Computed values

crystal	symmetry	case	method	remark	result	measured
BiLiO3	R-3c	-	r²SCAN	-	atomic volume 11.9 Å^3/atom	-
Al4N3P	Cm	-	r²SCAN	-	ΔEf -1.15 eV atom⁻¹	-
CoLaMn	Imma	+1.5% biaxial strain in the (001) plane	GGA-PBE	-	theoretical VBM–CBM gap 0.00 eV	-
Ag2As2Ce	P-3m1	-	GGA-PBE	without LO-TO splitting	ω_max(Γ) 166 1/cm	-
Cu2GaInTe4	I-4	-1.5% uniaxial strain along [001]	GGA-PBEsol	-	average Poisson strain 0.570 %	-
VPdSi	P-62m	-	vdW-DF-C09	not the ground state	N(E) within ~0.2 eV of EF 0.836 states/eV per atom; spin polarization around the Fermi energy 26.76 %; maximum local spin moment 1.088 μB	-
Ni9O16Zn3	C2	-	PBE+U	-	magnetic moment 0.07 μB per atom	-
SnGe4C	P3m1	-	PET-OMat-S (machine-learned potential)	without LO-TO splitting	ω_max(Γ) 584 1/cm	-
Be	Fm-3m	-	GGA-PBE	doubtful: it includes the strain energy of another functional's geometry	energy with respect to the hexagonal close-packed structure 83.51 meV per atom	-
zinc blende CdTe	F-43m	-0.75% biaxial strain in the (001) plane	r²SCAN	-	atomic volume 35.1 Å^3/atom	unstrained CdTe (F-43m): volume 34.01 Å³/atom (diffraction)
Al2As3In	Imm2	-	GFN1-xTB (tight binding)	-	atomic volume 22.8 Å^3/atom	-
S4SnTi	-	two-dimensional (2D) nanosheet	GGA-PBE	doubtful: the gap is so narrow that the bands may be crossed or inverted	theoretical lowest direct band-gap energy E_dir 0.718 eV	-